First-principles data

* HfO2 (space group P42/nmc): revPBE computed smallest direct gap 4.781 eV; vs measured: HfO2 (phase not stated): smallest direct gap = 5.9 eV
* In3Ga2As5 (space group I-4m2): LAK computed smallest direct gap 0.376 eV
* ScCuS2 (space group P3m1), -0.8% uniaxial strain along [0001]: GW (G0W0@LDA) computed smallest direct gap 2.637 eV; vs measured: unstrained ScCuS2 (P3m1): smallest direct gap = 2.3 eV (optical absorption)
* wurtzite cadmium telluride, initialized in the wurtzite phase: WC computed smallest direct gap 0.690 eV; vs measured: CdTe (P63mc): band gap = 1.47 eV (film, UV-Vis absorption)
* SnGe$_{2}$Se$_{3}$ (space group Cm, no. 8): PBEsol computed smallest direct gap 0.407 eV
* zinc silicon nitride (space group P3m1, no. 156), +1.6% [1$\bar{1}$00] uniaxial strain, lateral dimensions fixed: PBE computed smallest direct gap 0.650 eV
* tin monoxide (space group Cmc2$_{1}$, no. 36): LDA computed smallest direct gap 1.463 eV; vs measured: SnO (P4/nmm): smallest direct gap = 2.27 eV
* Hf3ZrO8 (space group I-42m): PBE0@PBE computed smallest direct gap 7.094 eV
* CaVAsO$_{6}$ (space group Cm, no. 8), (001) biaxial strain, ε = -1%: r2SCAN computed smallest direct gap 2.611 eV
* SnPtS4 (space group P2/m): HSE06 computed smallest direct gap 1.762 eV
* ordered MoS$_{0.5}$Se$_{1.5}$ (space group Imm2, no. 44), (010) biaxial strain, ε = +2%: HSE06 computed smallest direct gap 1.300 eV
* antifluorite lithium oxide, pressurized to 4.5 GPa: HSE06@PBE computed smallest direct gap 7.523 eV
* ScZnAlO$_{4}$ (space group R3m, no. 160), (0001) biaxial strain, ε = +1%: HSE06 computed smallest direct gap 5.085 eV
* ordered Sc$_{0.5}$Al$_{0.5}$N (space group P$\bar{6}$m2, no. 187): GW (G0W0@PBE) computed smallest direct gap 3.003 eV
* thortveitite-type indium disilicate, (001) biaxial strain, ε = -1%: mBJ computed smallest direct gap 5.155 eV
* InAlO$_{3}$ (space group R32, no. 155), [0001] axis strained uniaxially by +1.5%: r2SCAN computed smallest direct gap 3.519 eV